DFT results

C8H18N2O4 (space group C2/m), at 6 GPa | DFT (LDA) | calculated Eg^dir: 4.353 eV
Br2 I1 Rb1 (space group R-3m, rhombohedral) | DFT-HSE06 (remark: doubtful) | reciprocal of the direction-averaged inverse hole effective mass: 2.111 m0
Mo3 S6 Sn1 Te2 (space group P3m1, trigonal) | r2SCAN+D3(BJ) | mass per unit volume: 5.726 g cm⁻³ | average nearest-neighbour interatomic distance: 2.506 Å | cell length a: 3.364 Å | cell parameter along the c axis: 25.28 Å | ⟨d⟩ from the Sn site to its 6 NNs: 2.536 Å
Ac1 Li2 Na1 P2 (space group P-3m1, trigonal), +1.6% uniaxial strain along [0001] | DFT-HSE06 | cell volume per atom: 20.3 Å^3/atom
Cl6 In2 Zr1 (space group P-3m1, trigonal) | SCAN+rVV10 | ΔEf: -1.68 eV/atom
C4 S6 (space group P2_1/c, monoclinic) | rVV10 | calculated bandgap energy: 1.53 eV
Al1 C1 Fe1 Sc2 (space group P4/mmm, tetragonal) | MVS | density of states within about 0.2 eV of the Fermi energy: 0.512 states/eV per atom
Mn4As3 (space group C2/m) | DFT-r2SCAN (remark: not the ground state) | density of states within about 0.4 eV of the Fermi energy: 0.559 states/eV per atom | spin polarisation in the vicinity of the Fermi level: -19.49 % | maximum local spin moment: 4.050 Bohr magnetons
Cs1 F5 Pb2 (space group I4/mmm, tetragonal) | rev-vdW-DF2 | ΔEf: -2.53 eV/atom
Co1 Fe2 Ni1 Pt2 (space group P4mm, tetragonal) | EAM (force field) | isotropic shear modulus μ (Hill approximation): 51.91 GPa | E_Hill: 142.6 GPa | C11: 281.8 GPa | C12: 132.1 GPa | C13: 176.5 GPa | C33: 185.6 GPa
Al2 C6 Cl10 N2 S4 (space group P-1, triclinic), at 0.5 GPa | DFT (LDA) | reciprocal of the direction-averaged inverse hole effective mass: 2.635 m0
C4H2N10O7 (space group Pc, monoclinic), at 1.5 GPa | rVV10 | cell volume per atom: 10.0 Å^3/atom [lab value: C4H2N10O7 (Pc) at ambient pressure: volume = 10.80 Å³/atom (173 K, diffraction)]
F6 K1 Mn1 V1 (space group P312, trigonal) | DFT-r2SCAN | ΔEf: -3.13 eV/atom
Nb1 Pt7 (space group Fm-3m, cubic) | PBEsol+DMFT | max. long-lived d moment (PM state): 0.087 Bohr magnetons | largest equal-time local magnetic moment of any d shell: 1.710 Bohr magnetons | quasiparticle mass enhancement 1/Z: 1.011
Dy2 Mg1 S3 (space group P-3m1, trigonal) | DFT-HSE06 | cell volume per atom: 21.7 Å^3/atom
Ag2 Mn1 Sb2 Se6 (space group C2/m, monoclinic), on the lattice of Ag2Sb2MnS6 | DFT-PBEsol | magnetic moment per atom: 0.31 μB/atom
Cd1 Hg1 Se2 (space group I-42d, tetragonal) | vdW-DF3-opt2 | ΔEf: -0.34 eV/atom
Pt2 Sc1 Zn2 (space group P4/mmm, tetragonal) | DFT-r2SCAN | cell volume per atom: 16.8 Å^3/atom
Cd1 Co6 Cu2 Si3 (space group Cmmm, orthorhombic) | DFT-PBEsol | mass per unit volume: 8.445 g cm⁻³ | average nearest-neighbour interatomic distance: 2.357 Å | cell length a: 3.798 Å | b: 11.41 Å | cell parameter along the c axis: 6.147 Å | ⟨d⟩ from the Cu site to its 12 NNs: 2.609 Å
A-type Pu2O3 | DFT-PBEsol | cell volume per atom: 14.0 Å^3/atom [lab value: volume = 15.21 Å³/atom (diffraction)]
rutile VO2 (space group P42/mnm), +2.25% shear strain between [110] and [001] | PBEsol+U | calculated bandgap energy: 0.00 eV [lab value: unstrained VO2 (phase not stated): band gap = 0.6 eV (approximate value)]
BaSrInSbO6 (space group F-43m), on the lattice of BaSrNiSbO6 | HSE06+BSE | index of refraction n at a wavelength of 589 nm accounting for electron-hole attraction: 1.983
Pt1 S4 V1 (space group P2/m, monoclinic), on the lattice of NbPtS4 | DFT-r2SCAN | density of states within about 0.2 eV of the Fermi energy: 0.391 states/eV per atom | spin polarisation in the vicinity of the Fermi level: 75.55 % | maximum local spin moment: 1.285 Bohr magnetons
Ag1 Au4 Ga1 (space group Cmmm, orthorhombic) | SG4 | ΔEf: -0.08 eV/atom